| formula | symmetry | case | theory | computed E_g (direct) [eV] | experimental value |
|---|---|---|---|---|---|
| HfSSe | P2/m, monoclinic | - | LDA | 0.514 | - |
| W3MoS8 | P-6m2 | +1% uniaxial strain along [1-100], other dimensions held | LDA | 1.397 | Mo0.25W0.75S2 (alloy, P63/mmc): optical gap 1.9 eV (1 layer, reflectance contrast at room temperature) |
| CdHgBr4 | - | sheet, +3.2% uniaxial strain in its plane, at right angles to a shortest lattice vector, other dimensions held | HSE06@PBE | 3.173 | - |
| zirconium diselenide | P2_1/c, monoclinic | - | r2SCAN+D3(BJ) | 1.008 | ZrSe2 (P-3m1): smallest direct gap 1.61 eV |
| GeO4Si | Cmmm, orthorhombic | (100)-plane biaxial strain: -1% | PBE | 3.126 | - |
| beta-quartz silica | - | - | PBEsol | 5.684 | SiO2 (P42/mnm): optical gap 8.75 eV (single crystal, 290 K, optical absorption threshold) |
| Al2GaBAs4 | P-42m | - | HSE06@PBE | 1.704 | - |
| Zr3HfO8 | P4/mmm | at 6 GPa | HSE06@PBE | 5.478 | - |
| Y2Sc3N5 | R-3m | - | r2SCAN | 0.995 | - |
| zinc-blende gallium arsenide | - | - | PBE | 0.160 | band gap 1.43 eV (sphalerite, at Γ) |
| zinc diselenide | Pa-3, cubic | in the CdSe2 lattice | HSEsol | 1.437 | - |
| Cd3Se4Zn | P3m1, trigonal | (0001)-plane biaxial strain: -0.75% | HSE06@PBE | 1.489 | - |
| Se | P3121 | +2.4% shear strain between [0001] and [11-20] | HSE06@PBE | 1.014 | unstrained Se (P3221): smallest direct gap 1.95 eV (at an unstated temperature) |
| 21R-SiC | R3m | - | PBEsol+D3(BJ) | 2.840 | SiC (3C, F-43m): smallest direct gap 6.0 eV (298 K) |
| MoO9W2 | P-3m1, trigonal | (0001)-plane biaxial strain: -0.75% | HSE06@PBE | 2.164 | - |
| cubic barium fluoride | - | - | HSE06 | 8.599 | smallest direct gap 11.0 eV (far-UV reflectance) |